DFT results

At the r²SCAN+rVV10 level, strontium yttrium niobate(210) (No. 225) (remark: perhaps lowered by a distortion) shows a surface energy σ of 1.33 J m⁻².
According to r2SCAN, CdRhBa(210) (No. 62) has a work function Φ of 2.91 eV.
According to r²SCANh, Hg2WO4 (C2/c) has a formation energy from the elements of -1.48 eV/atom. As measured, Hg2WO4 (phase not stated) has a formation enthalpy of -958 kJ/mol (298 K).
At the Boltzmann equation in PET-MAD, on a structure that the potential relaxed and DFT didn't level, BiSbSeBr (R-3m) (temperature: 300) shows a mean LTC at 300 K (phonon Boltzmann equation, machine-learned force field) of 2.61 W/mK, a directionally averaged lattice thermal conductivity κ_L of the isotopically pure crystal at 300 K from the phonon BTE with an ML potential of 2.63 W/mK, a mean relative phonon linewidth at 300 K (BTE, machine-learning potential) of 3.11 %, an off-diagonal share of the lattice thermal conductivity at 300 K in an MLIP-based BTE calculation of 2.28 %, a four-phonon scattering fraction for heat-carrying phonons at 300 K (BTE, MLIP) of 12.9 % and a κ-weighted median phonon MFP (MLIP, BTE, 300 K) of 24.9 nm.
According to r²SCAN+rVV10, epsilon-silver vanadium oxide (No. 12) has a magnetization M of 0.00 μB/atom.
At the r²SCAN+rVV10 level, AlHgSbTe (No. 160) shows a magnetization M of 0.00 μB/atom.
At the r2SCAN level, Ga2Sc5O2 (No. 74) shows a formation energy from the elements of -1.73 eV/atom.
According to an optimally tuned hybrid (PBE-based), Ga4ZnAs4S (No. 160) has a tuned fraction of short-range exact exchange of 29.9 % and a Wannier spread Ω of the orbital used for tuning of 3.27 Å².
At the optB86b-vdW level, baddeleyite-type tantalum oxynitride shows a mean atomic volume of 10.7 Å3/atom. When it is measured, the volume is 10.66 Å³/atom (diffraction).
At the r2SCAN level, Cu6LaCa2 (No. 191) shows a density ρ of 5.56 g/cm3, a formation energy with respect to competing phases of 30 meV per atom, an E_coh of 3.61 eV/atom and a density of states at the Fermi energy of 0.59 per eV per atom.
According to r2SCAN, platinum(II) sulfide (No. 131) has a bulk modulus B of 144 GPa.
At the r²SCAN+rVV10 level, Rb3TeSe2 (P-62m) shows a mean atomic volume of 41.1 Å3/atom.
At the r²SCAN+rVV10 with independent particles and HSE06's gap level, orthorhombic dicalcium silicide shows a polarization anisotropy of the absorption onset of 0.50 eV, an ion-clamped dielectric constant within the independent-particle approximation (IPA) of 12.77, a photovoltaic efficiency limit for an absorber thickness of 500 nm of 15.7 % and a linear absorption coefficient at a wavelength of 589 nm of 49.58 per μm.
At the r²SCAN+rVV10 level, ZnLiNaS2 (No. 156) shows a mean atomic volume of 17.9 Å3/atom.
According to r2SCAN, Nb4Cu2O11 (No. 9) has a theoretical E_gap of 1.14 eV.
At the r2SCAN level, SrGeSe2 (No. 14) shows an elastic shear modulus of 13 GPa and a modulus of elasticity in tension of 35 GPa.